Computed values

crystal & symmetry & case & method & atomic volume [Å³ per atom] & lab value \\
\hline
ScGeBO$_{5}$ & Cmme, #67 & - & DFT-r2SCAN & 10.2 & - \\
Sc$_{2}$WOs$_{4}$IrB$_{2}$ & P4/mbm, #127 & - & DFT-r2SCAN & 13.6 & - \\
Cu2GaGe & Cmcm & - & DFT-r2SCAN & 15.6 & - \\
Cs$_{2}$Ag$_{3}$ZrF$_{12}$ & C2, #5 & - & DFT-r2SCAN & 19.6 & - \\
Cr$_{7}$Ge & P4/mmm, #123 & - & DFT-r2SCAN & 13.1 & - \\
SrHfSnS$_{5}$ & Imma, #74 & - & DFT-r2SCAN & 22.9 & - \\
Lu$_{4}$FeSbO$_{10}$ & Pm, #6 & - & r2SCAN+U & 12.5 & - \\
Y$_{4}$Co$_{3}$Ni & Cc, #9 & - & DFT-r2SCAN & 20.7 & - \\
Zn$_{2}$OS & P2$_{1}$, #4 & - & r2SCAN+rVV10 & 15.6 & - \\
Co$_{12}$Rh$_{3}$Pt & Imm2, #44 & - & DFT-r2SCAN & 11.7 & - \\
In8SbAs7 & F-43m & - & r2SCAN+rVV10 & 28.9 & - \\
Ni$_{3}$AlSn & Cmc2$_{1}$, #36 & - & DFT-r2SCAN & 13.4 & - \\
V5Se6 & P-31m & - & r2SCAN+rVV10 & 18.8 & - \\
titanium phosphide & I4$_{1}$md, #109 & - & r2SCAN+rVV10 & 15.5 & - \\
Y$_{2}$NiSiO$_{6}$ & P2$_{1}$/c, #14 & - & DFT-HSE06 & 10.3 & - \\
Cr$_{2}$SnTe$_{5}$ & R-3m, #166 & - & r2SCAN+rVV10 & 27.7 & - \\
SrI2 & Pnma & - & DFT-r2SCAN & 43.9 & volume 42.38 Å³/atom (diffraction) \\
rock-salt barium oxide & - & no spin & DFT-r2SCAN & 21.3 & - \\
TiSi$_{2}$N$_{4}$ & Pnma, #62 & - & DFT-r2SCAN & 10.0 & - \\
LiV$_{4}$OF$_{15}$ & Amm2, #38 & - & r2SCAN+U+rVV10 & 11.2 & - \\
Nb$_{3}$Pd$_{4}$C$_{3}$ & P4/nmm, #129 & - & DFT-r2SCAN & 12.9 & - \\
Fe2SnGe & P-3m1 & - & DFT-r2SCAN & 19.7 & - \\
Pd$_{7}$Se$_{2}$ & P2$_{1}$/c, #14 & - & DFT-r2SCAN & 15.8 & volume 15.45 Å³/atom (diffraction) \\
Ti$_{2}$NiB$_{3}$ & R-3m, #166 & - & DFT-r2SCAN & 9.7 & - \\